DFT results

| formula | symmetry | case | functional | calculated smallest direct gap [eV] | experiment |
|---|---|---|---|---|---|
| vacancy-ordered double perovskite cesium platinum iodide | - | - | DFT-HSE06 | 1.231 | optical gap = 1.3 eV (powder, UV-vis-NIR with integrating sphere) |
| ordered W0.5Mo0.5O3 | - | ultrathin sheet | DFT-HSE06 | 1.885 | - |
| BiI3 | P-31m | - | DFT (LDA) | 1.988 | BiI3 (R-3): smallest direct gap = 1.96 eV (single crystal, spectroscopic ellipsometry) |
| Na2H2SbBr | Pm | - | PBE0@PBE | 2.229 | - |
| Mg3CdHgSSe4 | Pm | (001) in-plane biaxial strain of +1.2% | DFT-PBEsol | 0.627 | - |
| KMgP | P4/nmm | (110) in-plane biaxial strain of -3% | DFT-PBE | 1.794 | - |
| Ba2BiTaO6 | Pmm2 | +4.5% equibiaxial strain in (100), other strain components zero | HSE06@PBE | 3.142 | Ba2BiTaO6 (R-3): band gap = 3.2 eV (film, 40 nm, optical absorption) |
| TlSnF3 | Pm-3m | - | HSE06@PBE | 2.213 | - |
| β-gallium oxide | C2/m | +1% axial strain in the [010] direction | DFT (LDA) | 1.851 | unstrained Ga2O3 (β, C2/m): smallest direct gap = 4.9 eV (ARPES) |
| CsKTe | F-43m | - | GW (G0W0@PBE) | 3.714 | - |
| 4H-silicon carbide | - | +0.8% axial strain in the [1-100] direction | DFT-PBEsol | 3.203 | unstrained SiC (3C, F-43m): smallest direct gap = 5.8 eV (X5v-X1c critical point transition, assigned with band calculation, reflectivity) |
| GaTe | - | sheet, +3% biaxial strain in its plane | WC | 1.344 | - |
| BaSrPb2O6 | Cmmm | - | DFT-HSE06 | 0.660 | - |
| Ca2In2O5 | C2/c | - | DFT-HSE06 | 2.496 | - |
| boron antimonide (BSb) | F-43m | - | DFT-HSE06 | 3.530 | - |
| cubic strontium titanate | Pm-3m | -1.5% axial strain in the [111] direction | rSCAN | 2.445 | unstrained SrTiO3 (Pm-3m): smallest direct gap = 3.74 eV (photoelectrolysis quantum efficiency) |
| perovskite potassium tantalate | - | - | GW (G0W0@LDA) | 4.312 | smallest direct gap = 4.15 eV (295 K, spectroscopic ellipsometry) |
| ordered ZnSe0.5S0.5 | P3m1 | -1% axial strain in the [11-20] direction | r²SCAN+D3(BJ)-ATM | 2.061 | - |
| C3Si | P-4m2 | (001) in-plane biaxial strain of -1% | DFT-HSE06 | 2.881 | - |
| Y3Sc2InN6 | Cm | (001) in-plane biaxial strain of -2% | DFT-PBEsol | 0.470 | - |
| rutile titanium dioxide | - | (001) in-plane biaxial strain of -1.5% | GFN1-xTB (tight binding) | 1.449 | unstrained TiO2 (rutile, P42/mnm): smallest direct gap = 3.2 eV |
| SiGe3O8 | Immm | -3% biaxial strain in the (001) plane | DFT (LDA) | 3.234 | - |
| MoSSe | - | ultrathin sheet | r²SCAN+rVV10 | 1.688 | - |
| Cu2ScAlO4 | P-3m1 | - | DFT-HSE06 | 3.792 | - |